First-principles data

* rhombohedral CsRbK2BeAs2 (space group R3m, no. 160): LDA+SOC calculated VBM–CBM gap 0.70 eV
* cubic NbAgCo4 (space group F-43m, no. 216), lattice fixed to that of NbAgCu4: DFT-PBEsol calculated VBM–CBM gap 0.00 eV
* IrRhPt10 (space group C2/m): DFT (LDA) mean density of states in a window of roughly ±0.4 eV centred on EF 1.464 states/eV per atom, energy of mixing ΔE_mix (reference states: RhPt5 and IrPt5, both in space group Cmmm) -1.490 meV atom⁻¹
* CaAg2Ge2 (space group I4/mmm), +1% uniaxial strain along [110]: PET-MAD-S 1.6 (machine-learned potential) cell volume per atom 20.5 Å³ per atom [measured: unstrained CaAg2Ge2 (I4/mmm): volume = 20.49 Å³/atom (diffraction)]
* wurtzite-stannite Cu2CdSiS4, under 7.5 GPa: DFT (r2SCAN) total (electronic + ionic) dielectric constant 8.9
* tetragonal Sr2Ir2GaSi (space group P4mm, no. 99), lattice fixed to that of Sr2Ir2GaGe: DFT (r2SCAN) mean NN distance 2.698 Å, average distance from the Si site to its 4 nearest neighbors 2.412 Å
* Hf2SnGeO8 (space group C222): DFT (r2SCAN) wavenumber of the lowest-lying optical phonon at the Brillouin zone centre (negative if imaginary) 109.9 cm⁻¹, average high-frequency dielectric constant 3.875, orientationally averaged refractive index in the long-wavelength limit 1.968
* hexagonal CsBC (space group P63/mmc, no. 194): TM calculated VBM–CBM gap 0.00 eV
* Heusler Co2MnTi (space group Fm-3m, no. 225): DFT-PBEsol (remark: without LO-TO splitting) highest phonon wavenumber at q = 0 (without LO–TO splitting) 267 cm⁻¹
* Cd3InAlS6 (space group R3m): PET-OMat-S+D3(BJ) (machine-learned potential) wavenumber of the lowest-lying optical phonon at the Brillouin zone centre (negative if imaginary) 23.45 cm⁻¹
* AgTi2As3 (space group P-4m2): hybrid DFT (HSE06) mean density of states in a window of roughly ±0.2 eV centred on EF 0.331 states/eV per atom
* orthorhombic GaAl3Sb3As (space group Pmm2, no. 25), ε_biax = +1.5% in the (100) plane, all other strains zero: SevenNet-l3i5 (machine-learned potential) strain-induced change in total energy 4.633 meV atom⁻¹, mean in-plane stress (negative in compression) 1.656 GPa
* orthorhombic Ag2ZnTiS2Te2 (space group Fmm2, no. 42): PET-OMAD-S (machine-learned potential) incompressibility 57 GPa
* Al4BP5 (space group I-4m2): DFT (r2SCAN) ρ 2.431 g/cm3, mean NN distance 2.280 Å, unit-cell edge length a 3.715 Å, unit-cell edge length c 27.09 Å, average distance from the Al site to its 4 nearest neighbors 2.341 Å
* Ti2VCN2 (space group Imm2): DFT (r2SCAN) mean density of states in a window of roughly ±0.2 eV centred on EF 0.455 states/eV per atom, unscreened plasma energy averaged over polarisation directions 5.369 eV, direction-averaged ρλ 8.233 10⁻¹⁶ Ω m²
* rhombohedral CdCN2 (cadmium cyanamide) (space group R-3m, no. 166), +1.5% strain along [11-20], no Poisson relaxation: DFT (r2SCAN) mean NN distance 1.515 Å, min. C–1NN distance 1.229 Å, longest C bond length in the first coordination shell 1.229 Å
* monoclinic In2Te5 (diindium pentatelluride) (space group C2/m, no. 12), +2.25% uniaxial strain parallel to [010]: HSE06+D3(BJ) (remark: without LO-TO splitting) highest phonon wavenumber at q = 0 (without LO–TO splitting) 209 cm⁻¹
* orthorhombic ZrGe (zirconium monogermanide) (space group Cmcm, no. 63), +1.5% equibiaxial strain in (001): DFT-PBEsol (remark: without LO-TO splitting) highest phonon wavenumber at q = 0 (without LO–TO splitting) 249 cm⁻¹
* tetragonal Cu2HgTiTe4 (space group I-42m, no. 121): PET-OMAD-S (machine-learned potential) incompressibility 53 GPa
* Gd3ScO (space group Pm-3m), at 4.5 GPa: AM05+U (remark: not the ground state) cell volume per atom 21.7 Å³ per atom
* cubic ZrIrCoAl (space group F-43m, no. 216), ε_biax = +2.4% in the (001) plane, all other strains zero: SCAN net magnetic moment μ 0.25 μB/atom
* trigonal La3As2Bi (space group P-3m1, no. 164): rMS-RPBEl mean density of states in a window of roughly ±0.2 eV centred on EF 0.192 states/eV per atom
* orthorhombic ZnTiO3 (zinc metatitanate) (space group Cmc21, no. 36), -1.5% uniaxial strain parallel to [010]: rigid-ion Morse (force field) (remark: doubtful: it relaxed to a cell whose proportions differ from the given one's by over 8%) cell volume per atom 10.2 Å³ per atom
* rhombohedral VMoF6 (space group R-3, no. 148), +2.25% strain along [11-20], no Poisson relaxation: DFT-PBEsol wavenumber of the lowest-lying optical phonon at the Brillouin zone centre (negative if imaginary) 96.64 cm⁻¹